1. AlBaInPo₄ (P422, tetragonal): HSE06 energy at which optical absorption first reaches 10 per micrometre 2.052 eV, reflectance (589 nm) 35.75 %, index of refraction at 589 nm 3.878, imaginary refractive index (589 nm) 0.592, index of refraction at 193 nm 1.333, imaginary refractive index (193 nm) 2.054
2. CsCl-type strontium monotelluride (Pm3̄m, cubic): M06-SX energy at which optical absorption first reaches 10 per micrometre 2.656 eV, reflectance (589 nm) 22.72 %, index of refraction at 589 nm 2.821, imaginary refractive index (589 nm) 0.009, index of refraction at 193 nm 1.679, imaginary refractive index (193 nm) 2.219; vs experiment: SrTe (Fm-3m): refractive index 2.41 (at 589 nm)
3. Ba₂O₅Sc₂ (C2/m, monoclinic): RS-DDH energy at which optical absorption first reaches 10 per micrometre 6.498 eV, reflectance (589 nm) 9.554 %, index of refraction at 589 nm 1.895, imaginary refractive index (589 nm) 0.000, index of refraction at 193 nm 2.485, imaginary refractive index (193 nm) 0.116
4. B4NPAs2 (P-4m2): HSE06 energy at which optical absorption first reaches 10 per micrometre 4.457 eV, reflectance (589 nm) 23.65 %, index of refraction at 589 nm 2.891, imaginary refractive index (589 nm) 0.074, index of refraction at 193 nm 4.086, imaginary refractive index (193 nm) 1.257
5. CaMg3Ge8O20 (Pm): SG4 energy at which optical absorption first reaches 10 per micrometre 4.481 eV, reflectance (589 nm) 11.56 %, index of refraction at 589 nm 2.030, imaginary refractive index (589 nm) 0.000, index of refraction at 193 nm 2.242, imaginary refractive index (193 nm) 0.526
6. AlLa₂O₆Sc (R3̄, rhombohedral): HSE12s energy at which optical absorption first reaches 10 per micrometre 6.546 eV, reflectance (589 nm) 11.79 %, index of refraction at 589 nm 2.046, imaginary refractive index (589 nm) 0.000, index of refraction at 193 nm 2.787, imaginary refractive index (193 nm) 0.052
7. AlBiTe (Pnma, orthorhombic): mBEEF energy at which optical absorption first reaches 10 per micrometre 1.939 eV, reflectance (589 nm) 38.98 %, index of refraction at 589 nm 4.192, imaginary refractive index (589 nm) 0.721, index of refraction at 193 nm 1.110, imaginary refractive index (193 nm) 2.099
8. Nb₂Os₃Sn₂ (R3m, rhombohedral), -3% [0001] uniaxial strain, lateral dimensions fixed: r2SCAN energy at which optical absorption first reaches 10 per micrometre 1.401 eV, reflectance (589 nm) 54.77 %, index of refraction at 589 nm 5.778, imaginary refractive index (589 nm) 2.270, index of refraction at 193 nm 1.637, imaginary refractive index (193 nm) 2.619
9. ZnInAsSe (R3m), +3% biaxial strain in the (0001) plane: PBEsol energy at which optical absorption first reaches 10 per micrometre 1.707 eV, reflectance (589 nm) 36.99 %, index of refraction at 589 nm 3.887, imaginary refractive index (589 nm) 0.891, index of refraction at 193 nm 1.379, imaginary refractive index (193 nm) 2.269
10. wolframite-type magnesium molybdate: r2SCAN energy at which optical absorption first reaches 10 per micrometre 3.311 eV, reflectance (589 nm) 18.65 %, index of refraction at 589 nm 2.520, imaginary refractive index (589 nm) 0.000, index of refraction at 193 nm 1.601, imaginary refractive index (193 nm) 0.802; vs experiment: MgMoO4 (C2/m): refractive index 1.83 (powder, at 589 nm, middle principal value, grain immersion in white light)
11. Li2O (Pnma): DD-PBE0 energy at which optical absorption first reaches 10 per micrometre 9.191 eV, reflectance (589 nm) 5.100 %, index of refraction at 589 nm 1.583, imaginary refractive index (589 nm) 0.000, index of refraction at 193 nm 1.720, imaginary refractive index (193 nm) 0.000; vs experiment: Li2O (antifluorite (C1), Fm-3m): refractive index 1.644 (at 589 nm)
12. tetragonal BaTiO3 (P4mm): AK13 energy at which optical absorption first reaches 10 per micrometre 3.131 eV, reflectance (589 nm) 18.82 %, index of refraction at 589 nm 2.533, imaginary refractive index (589 nm) 0.000, index of refraction at 193 nm 1.972, imaginary refractive index (193 nm) 1.108; vs experiment: refractive index 2.4 (perovskite)
13. O₈Si₂SnZr (I4̄, tetragonal), biaxial ε∥ = +1.5%, (001) plane: r2SCAN energy at which optical absorption first reaches 10 per micrometre 4.253 eV, reflectance (589 nm) 12.09 %, index of refraction at 589 nm 2.066, imaginary refractive index (589 nm) 0.000, index of refraction at 193 nm 2.293, imaginary refractive index (193 nm) 0.461
14. Be₄HgS₅ (I4̄, tetragonal): HSE06 energy at which optical absorption first reaches 10 per micrometre 4.449 eV, reflectance (589 nm) 17.30 %, index of refraction at 589 nm 2.424, imaginary refractive index (589 nm) 0.000, index of refraction at 193 nm 3.064, imaginary refractive index (193 nm) 0.471
15. Cl₄Cs₂F₂Ti (C2/m, monoclinic): r2SCAN energy at which optical absorption first reaches 10 per micrometre 2.975 eV, reflectance (589 nm) 9.124 %, index of refraction at 589 nm 1.866, imaginary refractive index (589 nm) 0.000, index of refraction at 193 nm 1.185, imaginary refractive index (193 nm) 0.678
16. HgPbS (P3m1, trigonal), with the lattice vectors of HgGeS: HSE06 energy at which optical absorption first reaches 10 per micrometre 0.974 eV, reflectance (589 nm) 37.04 %, index of refraction at 589 nm 3.741, imaginary refractive index (589 nm) 1.135, index of refraction at 193 nm 1.413, imaginary refractive index (193 nm) 1.745